Simulation summary

With HSEsol, we obtain for an atomically thin sheet of GePtS2Se2 (P2/m) (1 layer) a theoretical direct band gap of 1.979 eV.

Calculations on a (11-20)-oriented MgGeO3 ilmenite surface (7.4 Å film) with HSE06@PBE yield a theoretical direct band gap of 4.562 eV. In the lab, bulk MgGeO3 (Pbca) shows an optical gap of 5.68 eV (polycrystal, 295 K, diffuse reflectance).

Calculations on an atomically thin sheet of ordered W0.5Mo0.5SSe (Cm) (2 layers) with HSE06@PBE yield a theoretical direct band gap of 1.954 eV. Experiment gives W0.5Mo0.5SSe (alloy, P63/mmc) an optical gap of 1.74 eV (nanostructure, UV-Vis absorbance).

Calculations on an atomically thin sheet of Bi2Te3 (R-3m) (1 layer) with HSE06@PBE yield a theoretical direct band gap of 1.838 eV. Experimentally, bulk Bi2Te3 (R-3m) has a smallest direct gap of 0.18 eV.